Calculated properties

crystal	space group	system	theory	remark	top zone-centre optical mode [cm⁻¹]	experimental value
ordered HgS0.5Te0.5	P3m1	-0.5% (0001) biaxial strain	Stillinger-Weber (force field)	without LO-TO splitting	331	-
calcium scandium niobium oxide Ca2ScNbO6	P4/mmm	-	MACE-MPA-0 (machine-learned potential)	without LO-TO splitting	800	-
1T-TiSe2	P-3m1	at 1.5 GPa	optB88-vdW	without LO-TO splitting	289	-
Al3As2Sb	P3m1	+1.5% (10-10) biaxial strain	r2SCAN	without LO-TO splitting	363	-
yttrium aluminum nitride YAl4N5	R-3m	-	PET-OMat-S (machine-learned potential)	without LO-TO splitting	764	-
Sn2CGe	P-4m2	-	r2SCAN	without LO-TO splitting	479	-
ordered YSc0.5In0.5N2	Cm	+2% biaxial strain in (001), no Poisson relaxation	r2SCAN	without LO-TO splitting	577	-
cubic SrTiO3	-	-1.5% uniaxial strain parallel to [001]	PBEsol	without LO-TO splitting	565	unstrained SrTiO3 (cubic perovskite, Pm-3m): highest zone-centre phonon 546 cm⁻¹ (earlier experimental reports)
ZrSi4C5	I-4	-	GFN1-xTB (tight binding)	without LO-TO splitting	717	-
GeBi4Te7	P-3m1	at 4 GPa	rVV10	without LO-TO splitting	152	-
indium gallium aluminum antimonide InGaAlSb3	P3m1	-	PBEsol	without LO-TO splitting	314	-
intermetallic IrSn2	Fm-3m	external pressure of 3 GPa	r2SCAN	without LO-TO splitting	157	-